DFT results

| compound | space group | case | functional | remark | calculated electronic band gap [eV] | experimental value |
|---|---|---|---|---|---|---|
| Zr27O49 | P3m1 | +0.8% biaxial strain in the (11-20) plane | vdW-DF-cx | doubtful: the gap is so narrow that the bands may be crossed or inverted | 0.09 | - |
| tetragonal Sr2Ca2AsBiO | I4mm | -3% biaxial strain in the (110) plane | HSE06 | - | 1.45 | - |
| rhombohedral LuInC3N6 | R3 | - | GGA-PBEsol | - | 2.45 | - |
| ordered SnSe0.75Te0.25 | - | two-dimensional (2D) nanosheet, +0.75% biaxial strain in its plane | GW (G₀W₀@r2SCAN) | - | 2.13 | - |
| monoclinic ordered Pd4Te0.5Se0.5 | C2 | - | HSE06 | - | 0.00 | - |
| hexagonal vanadium(II) selenide | P63/mmc | +2% biaxial strain in the (0001) plane | HSE06 | not the ground state; doubtful | 1.21 | - |
| 1T-vanadium(IV) telluride | - | spins alternating (0001) planes | HSE06+D3(BJ) | - | 0.00 | - |
| monoclinic Mg3Al2SiO8 | Cm | +1% biaxial strain in the (010) plane | GGA-PBEsol | - | 3.39 | - |
| Sn2Cd6Se6TeS | Imm2 | on the lattice of Sn2Ge6Se6TeS | HSE06 | - | 0.00 | - |
| Cd2Zn4S5Te | P3 | -1.5% biaxial strain in the (0001) plane | GW (G₀W₀@HSE06) | - | 3.08 | - |
| Cu3AsS4 | P-43m | - | LDA | - | 0.00 | Cu3AsS4 (phase not stated): band gap = 1.24 eV (298 K) |
| Sr4GeTeSe4 | I4/m | - | N12 | - | 1.41 | - |
| SbTeCl | - | sheet | HSE06 | - | 2.13 | - |
| monoclinic ordered Mg0.25Zn0.75O | Cm | - | HSE06@PBE | - | 3.13 | Mg0.25Zn0.75O (alloy, wurtzite, P63mc): band gap = 3.8 eV (film, 300 K, optical absorption) |
| monoclinic Hf2MnSe3S3 | Cm | - | HISS | - | 0.17 | - |
| tetragonal ordered PbSe0.5S0.5 | P4/mmm | -0.75% biaxial strain in the (001) plane | GGA-PBEsol | - | 0.00 | unstrained PbSe0.5S0.5 (alloy, Fm-3m): band gap = 0.33 eV (300 K) |